A sheet of Janus SnSSe in P3m1 (1 layer) was studied in PBEsol+D3 (remark: doubtful), where its ionization potential equals 6.61 eV. Within PBE0@PBE, WMo$_3$S$_4$Se$_4$ in P3m1, trigonal is found to have a calculated widest band gap in the vicinity of the Fermi level of 1.573 eV and a calculated gap between the highest occupied and lowest unoccupied levels of 1.573 eV. A (100)-oriented surface of D022 ZrAl$_3$ in I4/mmm, tetragonal (7.9 Å film) was studied in LDA, where its work function Φ equals 4.38 eV. In experiments on ZrAl3 (phase not stated), the work function is 3.31 eV (1400 K, approximate). A (10$\bar{1}$0)-oriented surface of Ti$_3$CN$_2$ in P$\bar{3}$m1, trigonal (10.4 Å film) was studied in GGA-PBEsol, where its surface energy per unit area equals 3.36 J/m^2. A neutral Pd$_\text{Pb}$ center in Pd$_6$ZnPb in P4/mmm, tetragonal (32-atom cell, from the pure elements) was studied in r²SCAN, where its E$_f$ equals 1.03 eV. The (100) surface of ScAlO3 in C2/m (12.5 Å film) was studied in GGA-PBE, where its ionization potential equals 6.44 eV. Within GGA-PBEsol, a (11$\bar{2}$0)-oriented surface of CdSnSb$_2$ in P3m1, trigonal (9.2 Å film) is found to have a surface energy per unit area of 0.35 J/m^2. A (010)-oriented surface of HfZrO$_4$ in P2$_1$/m, monoclinic (5.4 Å film) was studied in GGA-PBE, where its ionization potential equals 4.96 eV. Within PET-OMAD-S+D3(BJ) (machine-learned potential), a (010)-oriented surface of Al$_4$As$_3$Sb in Cm, monoclinic (6.2 Å film) is found to have a surface energy per unit area of 0.99 J/m^2. Ge2Sb2Se5 in Cm was studied in LDA, where its E$_{form}$ equals -0.21 eV atom⁻¹. Within GGA-PBEsol, Hf$_8$BN$_3$O$_4$ in R$\bar{3}$m, rhombohedral is found to have a volume of 11.7 Å³ per atom. A sheet of SnZnTe2 in R3m (2 layers) was studied in LDA, where its harmonic mean of the directional hole effective masses equals 0.171 m0. A (11$\bar{2}$0)-oriented surface of Ga$_2$NAs in P3m1, trigonal (5.4 Å film) was studied in GGA-PBEsol, where its ionization potential equals 5.07 eV. Within GGA-PBEsol, Mg$_2$SiGeO$_6$ in Cm, monoclinic (remark: doubtful) is found to have an average bond length from Ge to its 4 closest atoms of 1.764 angstrom. A (001)-oriented surface of TiSiGe in P2/c, monoclinic (6.0 Å film) was studied in SevenNet-0 (machine-learned potential), where its surface energy per unit area equals 1.04 J/m^2. Within GGA-PBE, zircon-type HfSiO$_4$ is found to have an a of 6.621 angstrom and a unit cell dimension c of 6.006 angstrom. In the lab, it shows a = 6.57, c = 5.96 Å (hafnon). Within GGA-PBEsol, an O$_\text{N}$ center in Mg$_4$HfN$_4$ in P$\bar{4}$3m, cubic (1 in 16) is found to have a substitution energy of -1.80 eV. Within GGA-PBEsol, Li$_2$Ga$_2$AlSn in Cm, monoclinic is found to have an E$_{form}$ of -0.20 eV atom⁻¹. A neutral Pt$_\text{i}$ center in Pt$_4$GeSi$_3$ in Pmc2$_1$, orthorhombic (32-atom cell) was studied in r²SCAN, where its density of electronic states g(E) within roughly 0.4 eV on either side of the Fermi level equals 0.236 states/eV per atom. An Ir$_\text{Ni}$ center in CoNiSi$_4$ in R$\bar{3}$m, rhombohedral (1 in 4) was studied in MACE-MPA-0 (machine-learned potential), where its substitution energy equals -0.21 eV. A neutral Te-on-Pt antisite in PtSeTe in P3m1 (27-atom cell, from the pure elements) was studied in PET-OMAD-S (machine-learned potential), where its E$_f$ equals 1.43 eV. Within LDA, an Ag$_\text{Ni}$ center in TiCoNiSi$_6$ in Cm, monoclinic (1 in 4) is found to have an a of 5.102 angstrom, a lattice parameter b of 5.103 angstrom, a unit cell dimension c of 9.925 angstrom, an average nearest-neighbor distance at the 8-coordinate dopant site of 2.484 angstrom and a ΔV/V (per-atom volumes) of 2.113 %. Within GGA-PBE, a (010)-oriented surface of Cd$_4$SSe$_3$ in Cm, monoclinic (6.5 Å film) is found to have an average nearest-neighbor distance of 2.584 angstrom, a vertical distance between the film's topmost and bottommost nuclei of 4.713 angstrom and a minimum atomic pair distance r$_{min}$ of 2.485 angstrom. A neutral v$_\text{Mo}$ center (next to 3 S and 3 Te) in Mo$_2$S$_3$Te in P3m1, trigonal (24-atom cell) was studied in PBE+D3(BJ), where its average outward breathing displacement of the defect's nearest neighbours equals -0.069 angstrom and its maximum host-atom displacement equals 0.140 angstrom. A 2D form of Sn$_4$Se$_5$S$_3$ was studied in RPBE+D3 (remark: doubtful: it includes the strain energy of another functional's geometry), where its enthalpy of mixing from the two-dimensional end members SnSe$_2$ and SnS$_2$ of the same structure type equals 6.163 meV atom⁻¹. A (001) film of AlTaO4 (about 10 Å thick) was studied in GGA-PBEsol, where its electron affinity (EA) equals 3.85 eV. A neutral v$_\text{N}$ center (next to 1 Ge) in MgGeN$_2$ in P3m1, trigonal (36-atom cell, from the pure elements) was studied in GGA-PBEsol, where its E$_f$ equals 1.66 eV. Within MACE-MPA-0 (machine-learned potential), a neutral O vacancy (site 6 of 6) in CdZn5O6 in P3m1 (36-atom cell, from the pure elements) is found to have an E$_f$ of 4.35 eV. The (11-20) surface of GeSiCSn in P3m1 (5.6 Å film) was studied in SevenNet-0 (machine-learned potential), where its surface energy per unit area equals 0.67 J/m^2. Within WC, a (001)-oriented surface of CrB-type TaB (9.4 Å film) is found to have a calculated bandgap of 0.00 eV. As measured, bulk TaB (Cmcm) has a band gap of 0 eV (a metal, no gap). Zr$_3$GeO$_8$ in P2/m, monoclinic was studied in rigid-ion Morse (force field), where its volume equals 11.9 Å³ per atom. When Zr3GeO8 (I-42m) is measured, the volume is 10.91 Å³/atom (diffraction). A 2D form of Sc$_2$Bi$_2$As$_3$I$_3$ in C2/m, monoclinic (2 layers) was studied in LDA, where its calculated bandgap equals 0.00 eV.